Simulation summary

Calculations on InAlP2 (P3m1) with DFT (PBEsol) yield an average electron effective mass of 0.35 m_e.
Calculations on intermetallic MnIrCoSn (F-43m) with hybrid DFT (HSE06) yield a total magnetic moment per atom of 1.4 μB/atom.
With DFT (PBEsol), we obtain for D022 TaPd3 (I4/mmm) (at 20 GPa) an average volume per atom of 14 Å3/atom. In the lab, TaPd3 (I4/mmm) at ambient pressure shows a volume of 15.01 Å³/atom (diffraction).
Calculations on intermetallic V5MnFe4 (P4/mmm) ((001)-plane biaxial strain: -1.5%) with DFT (PBEsol) yield an average volume per atom of 11 Å3/atom.
With BLYP, we obtain for intermetallic Mn3Ta5 (P4/mmm) a DOS within ~0.2 eV of E_F of 0.395 states/eV per atom.
With rev-vdW-DF2, we obtain for Sr2SBr2 (R-3m) a K_0 of 20 GPa.
With DFT (r2SCAN), we obtain for the tin silicide Sn9Si7 (P3m1) (under 6 GPa) an average volume per atom of 26 Å3/atom.
Calculations on C22H24S2 (P-1) (under 2 GPa) with optB88-vdW (remark: doubtful) yield a directional harmonic mean hole mass ⟨1/m_h*⟩⁻¹ of 2.455 m_e.
Calculations on Ti6P2O (C2/m) with PBEsol+DMFT yield a largest screened d-shell local moment in the paramagnetic phase of 0.166 Bohr magnetons, a largest instantaneous d-shell magnetic moment of 1.656 Bohr magnetons and a mass enhancement factor of 1.232.
With DFT (r2SCAN), we obtain for intermetallic MoRuCoAl (Pmmm) (keeping the TaRuCoAl lattice) a DOS within ~0.2 eV of E_F of 0.378 states/eV per atom, an average electron speed at the Fermi level of 5.050 10⁵ m/s, a spin polarisation of the electronic states near the Fermi level of 50.59 %, a largest local magnetic moment (spin contribution) of 1.585 Bohr magnetons and a local orbital moment on the most magnetic species of 0.062 Bohr magnetons.
With HISS, we obtain for intermetallic TaAu3 (Fm-3m) an average volume per atom of 17 Å3/atom.
With r2SCAN-L, we obtain for the indium gallium cadmium oxide InGaCdO4 (R3m) (remark: doubtful: it includes the strain energy of another functional's geometry) a ΔE_f of -1.7 eV per atom.